First-principles data

At the HSE06 level, BaTa2V2O11 (space group R-3m) shows a calculated band gap E_g of 4.11 eV. As measured, BaTa2V2O11 (R-3m) has a band gap of 2.36 eV (powder, UV-vis diffuse reflectance).